Hf3O8Zr (P1) was studied in TPSS (remark: doubtful: it includes the strain energy of another functional's geometry), where its formation energy equals -3.60 eV/atom.

Within PBE+D3(BJ), a two-dimensional crystal of InSbTe3 (R3m) (1 layer) (remark: doubtful) is found to have an ionization energy of 5.19 eV.

A Si-on-P substitution (SiP) in F3PY2 (Cmmm) (1 in 4) was studied in r²SCAN, where its substitution energy equals 2.62 eV.

Within PBE, Al3InSb4 (P-43m) (remark: doubtful) is found to have a static dielectric constant of 15.7.

Within PBEsol, a C-on-N substitution (CN) (4-fold site) in AlBN2 (Pm) (1 in 16) is found to have a net spin moment of the cell of 0.999 μB and a largest spin moment on one atom of 0.269 μB.

A two-dimensional crystal of BiSb2ScSe2Te4 was studied in LDA (remark: doubtful), where its ionization energy equals 5.69 eV.

A neutral N vacancy defect (VN) (next to 2 In and 2 Sc) in AlInN4Sc2 (P-4m2) (32-atom cell) was studied in r²SCAN (remark: doubtful), where its net spin moment of the cell equals 0.499 μB and its largest spin moment on one atom equals 0.078 μB.

Bi2Se2SnTe2 (R3m) was studied in HSE06 (remark: doubtful: the step to a band edge, which was taken from another method's bands, may not hold here), where its calculated band gap equals 0.00 eV.

Within HSE06, a two-dimensional crystal of molybdenum ditelluride is found to have a calculated widest gap near the Fermi level of 1.766 eV and a calculated gap between filled and empty levels of 1.766 eV.

Within HSE06@PBE, the (11-20) surface of Zn2SSe (R3m) (7.9 Å film) is found to have a calculated band gap of 3.12 eV.

Experimentally, bulk C (diamond, Fd-3m) has a band gap of 5.5 eV. Within HSE06@PBE, a (110) slab of diamond (carbon) (20.1 Å film, hydrogen-capped) is found to have a calculated band gap of 2.67 eV.

Within PBE, CHfNTi (P4/mmm) is found to have a volume of 11.1 Å³/atom.